Simulation summary

Calculations on In4GaPSb4 [R3m] with PET-OMat-S (machine-learned potential) yield a bulk modulus of 39 GPa.
With PET-OMAD-S (machine-learned potential), we obtain for NaLiV2S4 [P-3m1] (lattice parameters set to NaLiTa2S4 values) an elastic constant C44 of 30.22 GPa, a Poisson's ratio (Hill average) of 0.196, a longitudinal speed of sound in a polycrystal of 5.844 km/s, a transverse speed of sound in a polycrystal of 3.592 km/s and an elastic Debye temperature of 465.2 K.
With GGA-PBEsol, we obtain for L21 MnRu2Sb an elastic Debye temperature of 419.8 K.
With GGA-PBEsol, we obtain for Ag2B2SSe3 [P1] (P1 order with 42% unlike pairs) an energy of formation of -0.1 eV per atom.
With PBE+U, we obtain for K2CrSi3O9 [P1] a net moment of 0.1 μB per atom.
Calculations on CsNa2As [Pmmn] with GGA-PBEsol yield an energy of formation of -0.4 eV per atom.
Calculations on SnSi6C3 [R3m] with HSE06 (remark: doubtful: it includes the strain energy of another functional's geometry) yield an energy of formation of 0.2 eV per atom.
Calculations on orthorhombic In2W3O12 (-1.5% (001) biaxial strain) with GGA-PBEsol yield an energy relative to the unstrained cell of 1.610 meV/atom and a mean in-plane stress, positive in tension of -0.914 GPa.
Calculations on Co4CuIn [F-43m] with MS-PBEl yield a net moment of 1.1 μB per atom.
With WC, we obtain for LiNbFeSn [F-43m] (under biaxial strain of +1% in the (001) plane, other dimensions fixed) a calculated band gap of 0.6 eV.
With rMS-RPBEl, we obtain for EuC2 [C2/c] (remark: doubtful: it includes the strain energy of another functional's geometry) an energy of formation of -0.1 eV per atom. Measurements on EuC2 (phase not stated) find a formation enthalpy of -38.3 kJ/mol (298 K).
Calculations on MgTaCoAu [P4mm] with SCAN+rVV10 yield a volume of 15 Å³ per atom.
With rev-vdW-DF2, we obtain for Pt2Se3 [Cmcm] a density of states within about 0.2 eV of the Fermi level of 0.288 states/eV per atom.
With HSE06, we obtain for a two-dimensional structure of GaB3N2P2 a mean distance to the nearest neighbour of 1.614 Å, a height between the outermost atoms of 3.384 Å, a lattice constant a of 3.055 Å, a lattice constant b of 5.246 Å and a mean distance from the Ga site to its 2 nearest neighbours of 1.849 Å.
Calculations on La2TiZnSb2O2 [P-4m2] with GAM yield a density of states within about 0.2 eV of the Fermi level of 0.751 states/eV per atom.
With PET-OMat-S (machine-learned potential), we obtain for Cu5NiAl6 [Cmmm] a volume of 13 Å³ per atom.
With GGA-PBEsol, we obtain for Ca2LaInCu2Se6 [Pm] a calculated band gap of 0.3 eV.
With N12-SX, we obtain for FeSi-type RuSi [P213] (+2.4% uniaxial strain along [110], other dimensions held) a calculated band gap of 0.8 eV. Experimentally, unstrained RuSi (P213) has a band gap of 0.26 eV (electrical transport).
With PET-OMat-S+D3(BJ) (machine-learned potential), we obtain for C12H8O2S [C2/c] (1.5 GPa) a volume of 9 Å³ per atom. In the lab, C12H8O2S (C2/c) at ambient pressure shows a volume of 10.61 Å³/atom (173 K, diffraction).
Calculations on Co2FeAl4 [I4mm] with GGA-PBEsol yield an energy of formation of -0.3 eV per atom.
With LDA, we obtain for CaLiGa3 [I-4m2] a calculated band gap of 0.0 eV.
Calculations on Mg2NaAlTe4 [I-42m] with MACE-MPA-0 (machine-learned potential) yield a lowest optical phonon at the zone centre (negative if imaginary) of 43.28 cm⁻¹.
Calculations on Zn6S2Te3Se [P1] with BEEF-vdW yield a mean electron mass of 0.11 electron masses.
Calculations on CuInSn6 [R-3] (-2.4% uniaxial strain parallel to [1-100]) with LDA yield a volume of 25 Å³ per atom.
With HLE16, we obtain for MgNiO2 [Pmmm] a net moment of 0.0 μB per atom.
With LDA, we obtain for Si2H2Cl4 [P21/c] a lowest optical phonon at the zone centre (negative if imaginary) of 39.47 cm⁻¹.
Calculations on MgAl3 [I4/mmm] (lattice parameters set to VAl3 values) with HSEsol yield a density of states within about 0.2 eV of the Fermi level of 0.296 states/eV per atom and a mean Fermi velocity of 14.11 10⁵ m/s.
With EAM (force field), we obtain for Ti4CuNi [P4/mmm] (remark: doubtful: it relaxed to a cell whose proportions differ from the given one's by over 8%) a volume of 16 Å³ per atom.
Calculations on Co2InAg3Cu4 [Amm2] with PBEsol+DMFT yield a largest lasting moment of a d shell in the paramagnet of 1.407 μB, a largest instantaneous moment of a d shell of 1.756 μB and a mass enhancement of the quasiparticles of 4.871.
With GGA-PBEsol, we obtain for Ba2SrV2O8 [R-3m] a volume of 15 Å³ per atom.
With r2SCAN+rVV10, we obtain for YCrO3 [Pnma] (remark: not the ground state; doubtful: the result may have an error that comes from the set-up or the analysis) a mean electron mass of 1.59 electron masses.
With GGA-PBEsol, we obtain for inverse Heusler Ti2FeGa [F-43m] (+2.4% uniaxial strain along [111]) a calculated band gap of 0.0 eV.